Calculated properties

We ran r²SCAN on Ga2SrGeO6 (space group C2/c) (remark: has imaginary modes; without LO-TO splitting) and found that its highest optical phonon frequency at Γ is 902 cm-1.
When K3Na4Si3BF22 (space group Imm2) is calculated with r²SCAN (remark: has imaginary modes; without LO-TO splitting), the highest optical phonon frequency at Γ is 1105 cm-1.
We ran r2SCAN+rVV10 on OsLa6NaI12 (space group R-3) (remark: without LO-TO splitting) and found that its highest optical phonon frequency at Γ is 156 cm-1.
When C5H5Cs (space group Pnma) is calculated with r2SCAN+rVV10 (remark: without LO-TO splitting), the highest optical phonon frequency at Γ is 3215 cm-1.
We ran r2SCAN+rVV10 on cubic Na3Sb (remark: without LO-TO splitting) and found that its highest optical phonon frequency at Γ is 172 cm-1.
When V4SiTe8 (space group F-43m) is calculated with r2SCAN+rVV10 (remark: has imaginary modes; without LO-TO splitting), the highest optical phonon frequency at Γ is 303 cm-1.
We ran r2SCAN+rVV10 on P2TeO7 (space group P-1) (remark: without LO-TO splitting) and found that its highest optical phonon frequency at Γ is 1201 cm-1.
We ran r²SCAN on PtSe (space group P4_2/m) (remark: without LO-TO splitting) and found that its highest optical phonon frequency at Γ is 269 cm-1.
When Ta2Sr3Li6O11 (space group Pmma) is calculated with r²SCAN (remark: without LO-TO splitting), the highest optical phonon frequency at Γ is 806 cm-1.
We ran r²SCAN on Ru3Ba2O9 (space group I23) (remark: has imaginary modes; without LO-TO splitting) and found that its highest optical phonon frequency at Γ is 668 cm-1.
When Re2O5(SO4)2 (space group Pba2) is calculated with r2SCAN+rVV10 (remark: without LO-TO splitting), the highest optical phonon frequency at Γ is 1365 cm-1.
We ran r²SCAN on Cu2O (space group Cmcm) (remark: has imaginary modes; without LO-TO splitting) and found that its highest optical phonon frequency at Γ is 672 cm-1. In the lab, Cu2O (cuprite, Pn-3m) shows a highest zone-centre phonon of 605 cm⁻¹ (single crystal, infrared reflectance with Kramers-Kronig transformation).
When Ru2CaP2 (space group I4/mmm) is calculated with r²SCAN (remark: without LO-TO splitting), the highest optical phonon frequency at Γ is 380 cm-1.
We ran r²SCAN on TiSrO3 (space group P6_3/mmc) (remark: has imaginary modes; without LO-TO splitting) and found that its highest optical phonon frequency at Γ is 869 cm-1. In experiments on TiSrO3 (cubic perovskite, Pm-3m), the highest zone-centre phonon is 546.1 cm⁻¹ (single crystal, 300 K, FTIR reflectivity).
We ran r²SCAN on CuInW2O8 (space group C2/c) (remark: without LO-TO splitting) and found that its highest optical phonon frequency at Γ is 866 cm-1.
We ran r²SCAN on MoAgNaO4 (space group Pnma) (remark: without LO-TO splitting) and found that its highest optical phonon frequency at Γ is 901 cm-1.
We ran r²SCAN on Cr5B3 (space group I4/mcm) (remark: without LO-TO splitting) and found that its highest optical phonon frequency at Γ is 759 cm-1.
We ran r²SCAN on Ir2HfBa3O9 (space group P6_3/mmc) (remark: without LO-TO splitting) and found that its highest optical phonon frequency at Γ is 800 cm-1.
When TiAl2CaO6 (space group C2/c) is calculated with r²SCAN (remark: has imaginary modes; without LO-TO splitting), the highest optical phonon frequency at Γ is 857 cm-1.
When Cu2GdO4 (space group C2/c) is calculated with r²SCAN (remark: without LO-TO splitting), the highest optical phonon frequency at Γ is 643 cm-1.
We ran r2SCAN+U on Co3C2O10Se2 (space group C2/m) (remark: without LO-TO splitting) and found that its highest optical phonon frequency at Γ is 1637 cm-1.
When KGe2V3O9 (space group P6_3/mmc) is calculated with r2SCAN+U (remark: without LO-TO splitting), the highest optical phonon frequency at Γ is 1019 cm-1.
We ran r2SCAN+U on CrInF6 (space group R-3) (remark: without LO-TO splitting) and found that its highest optical phonon frequency at Γ is 621 cm-1.
When In2MgO4 (space group Imma) is calculated with r²SCAN (remark: without LO-TO splitting), the highest optical phonon frequency at Γ is 666 cm-1.